Simulation summary

DFT (PBEsol) predicts that PbSi$_5$N$_8$ in R$\bar{3}$m, #166 ((0001)-plane biaxial strain: +4.5%, cell clamped out of plane) (remark: doubtful) has a direction-averaged optical dielectric constant of 6.902.
DFT-LDA predicts that Bi$_2$VMnBr$_2$ in Pm, #6 (remark: not the ground state) has a formation energy per atom of -0.16 eV per atom.
DFT (PBE) predicts that AlInTe$_2$ in R$\bar{3}$m, #166 has an atomic volume of 29.2 Å³ per atom.
r²SCAN+rVV10 predicts that a sheet of ruthenium dioxide has an electron work function of 6.57 eV.
PET-OMAD-S (machine-learned potential) predicts that W3Mo2 in C2/m has an atomic volume of 15.6 Å³ per atom.
DFT (PBEsol) gives fluorite cadmium fluoride a calculated lowest direct band-gap energy E$_{dir}$ of 3.289 eV. Experimentally, it has a smallest direct gap of 8.7 eV.
HSE06@PBE predicts that W$_2$S$_3$Te in Pmc2$_1$, #26 (uniaxial strain ε = -3.6% along [100]) has a calculated lowest direct band-gap energy E$_{dir}$ of 1.606 eV.
r2SCAN meta-GGA predicts that Cs1 In1 O4 V1 in #44 has a maximum local spin moment of 0.870 μB.
PET-OMAD-S (machine-learned potential) predicts that In$_2$NSb in P3m1, #156 (remark: doubtful: it relaxed to a cell whose proportions differ from the given one's by over 8%) has a formation energy per atom of 0.14 eV per atom.
SevenNet-l3i5 (machine-learned potential) gives LuLaF$_6$ in P2/m, #10 (uniaxial strain ε = +1.6% along [010]) an E$_{strained}$ − E$_{unstrained}$ of 1.308 meV/atom and a σ$_{uniaxial}$ (tensile > 0) of 1.629 GPa.
DFT (PBEsol) predicts that Ba2InNbO6 in P4/mmm (+3% biaxial strain in the (001) plane, other dimensions held) has an E$_{strained}$ − E$_{unstrained}$ of 27.92 meV/atom and an average in-plane stress (σ$_{xx}$ + σ$_{yy}$)/2 (tensile > 0) of 9.652 GPa.
DFT (PBEsol) gives In$_2$ScYN$_4$ in Pmmm, #47 (uniaxial strain ε = +1% along [001]) an E$_{strained}$ − E$_{unstrained}$ of 1.076 meV/atom and a σ$_{uniaxial}$ (tensile > 0) of 2.891 GPa.
PBE+D4 predicts that gallium(II) sulfide in P6$_3$/mmc, #194 (initial structure: wurtzite) has a density of states within about 0.2 eV of the Fermi energy of 0.370 states/eV per atom, a Fermi-surface average of v$_F$ of 6.684 10⁵ m/s and a relative energy vs. the P63/mmc polymorph of 304.2 meV/atom.
SevenNet-l3i5+D3(BJ) (machine-learned potential) gives ScAl3N4 in P3m1 an atomic volume of 11.4 Å³ per atom.
DFT (PBEsol) predicts that V$_2$MgO$_4$ in I4$_1$/amd, #141 ((001)-plane biaxial strain: +1%) has an atomic volume of 10.4 Å³ per atom. Experiment gives unstrained V2MgO4 (Fd-3m) a volume of 10.66 Å³/atom (diffraction).
PET-OMat-S (machine-learned potential) gives Al$_2$NP in P3m1, #156 a modulus of rigidity (Hill average) of 58.78 GPa, an aggregate Young's modulus Y (VRH) of 150.4 GPa, an elastic stiffness constant C$_{11}$ of 182.3 GPa, an elastic stiffness constant C$_{12}$ of 61.64 GPa, an elastic stiffness constant C$_{13}$ of 76.60 GPa and an elastic stiffness constant C$_{33}$ of 239.5 GPa.
DFT (PBEsol) gives arsenopyrite (iron arsenic sulfide) ((001)-plane biaxial strain: -0.75%) an atomic volume of 13.7 Å³ per atom. As measured, unstrained FeAsS (P21/c) has a volume of 14.62 Å³/atom (diffraction).
PBE0@PBE predicts that W4S7Se in Pm has a calculated lowest direct band-gap energy E$_{dir}$ of 2.569 eV.
DFT (PBEsol) predicts that Sn$_3$Sb$_2$Te$_6$ in C2/m, #12 ((010)-plane biaxial strain: +1.5%) has a longest Te bond length in the first coordination shell of 3.209 Å and an out-of-plane strain ε$_⊥$ for the (010) orientation of -0.246 %.
DFT-LDA gives AuHgPbAs2 in Cm a density of states within about 0.2 eV of the Fermi energy of 0.332 states/eV per atom.
MACE-MPA-0+D3(BJ) (machine-learned potential) predicts that In2PN in P-4m2 (remark: without LO-TO splitting) has a highest Γ-point phonon frequency of 429 cm-1.
DFT-LDA gives Ca$_2$Si$_2$AsP$_2$Br$_3$ in Cm, #8 (remark: doubtful: it includes the strain energy of another functional's geometry) a formation energy per atom of -0.79 eV per atom.
DFT-LDA gives ScGe$_2$SbSe$_5$ in P3m1, #156 ((0001)-plane biaxial strain: -2.25%, cell clamped out of plane) (remark: doubtful: the gap is so narrow that the bands may be inverted) a m$_h$* (harmonic average over directions) of 0.447 m₀.
PBE+D3(BJ) gives 3R-MoSSe ((0001)-plane biaxial strain: -3%) an a-axis lattice constant of 3.120 Å, a c of 18.73 Å, a density of 6.531 g cm⁻³, an avg. NN distance r$_{NN}$ of 2.425 Å, a d$_{min}$(Mo–first shell) of 2.383 Å and a longest Mo bond length in the first coordination shell of 2.509 Å.
RPBE predicts that CdMn3S4 in P-3m1 (at 1.5 GPa) has a calculated band gap of 0.19 eV.
DFT (PBEsol) predicts that Hf2ZrSiO8 in I-4m2 (+0.75% biaxial strain in the (001) plane) has an a-axis lattice constant of 6.773 Å, a c of 6.351 Å, a density of 6.887 g cm⁻³, an avg. NN distance r$_{NN}$ of 1.846 Å, a d$_{min}$(O–first shell) of 1.658 Å and an out-of-plane strain ε$_⊥$ for the (001) orientation of -0.486 %.
PET-OMat-S (machine-learned potential) gives ZrNbSi$_2$O$_8$ in I$\bar{4}$m2, #119 (uniaxial strain ε = +3.6% along [001]) an atomic volume of 11.2 Å³ per atom.
PET-OMAD-S (machine-learned potential) predicts that SnCd$_2$Ag$_4$Ca in R$\bar{3}$m, #166 has a formation energy per atom of -0.12 eV per atom.
GW (G0W0 from LDA) predicts that Ga2AlN3 in P3m1 (+3% biaxial strain in the (0001) plane) has a calculated band gap of 3.17 eV. In the lab, Ga2AlN3 (alloy, P63mc) shows a band gap of 4.09 eV (film, photoluminescence peak).
DFT (PBE) predicts that Al$_2$InSc$_2$N$_5$ in C2/c, #15 (remark: doubtful: it includes the strain energy of another functional's geometry) has a formation energy per atom of -1.25 eV per atom.
PW91 gives LuScAl2O6 in P21/c (remark: doubtful: it includes the strain energy of another functional's geometry) a formation energy per atom of -3.22 eV per atom.
DFT (PBEsol) gives Pd$_4$SiGe in P$\bar{6}$m2, #187 a density of states within about 0.2 eV of the Fermi energy of 0.489 states/eV per atom.